Calculations on tetragonal InSe$_{2}$Tl (space group I4/mcm) with MACE-MPA-0 (machine-learned potential) yield an E$_{form}$ of -0.22 eV atom⁻¹.

Calculations on hexagonal Mg$_{2}$O$_{3}$Zn (space group P$\bar{6}$m2) (-1.2% uniaxial strain along [1-100]) with HSE06@PBE yield a calculated lowest direct bandgap of 4.012 eV.

With PET-OMat-S+D3(BJ) (machine-learned potential), we obtain for cinnabar-type HgSe (space group P3$_{2}$21) a mean atomic volume of 25.9 A^3/atom. In experiments on HgSe (F-43m), the volume is 28.15 Å³/atom (diffraction).

Calculations on monoclinic O$_{8}$ScTa$_{2}$Y (space group C2) with GGA-PBE yield a mean atomic volume of 11.9 A^3/atom.